Calculated properties

Mn in Fm-3m, under 10 GPa pressure
functional: MEAM (force field)
enthalpy relative to the P63/mmc phase: 3.29 meV/atom

NiO4W in P2/c, [010] axis strained uniaxially by +1.5%
functional: HSE06
average volume per atom: 10.8 Å³ per atom
experiment: unstrained NiO4W (P2/c): volume 10.65 Å³/atom (diffraction)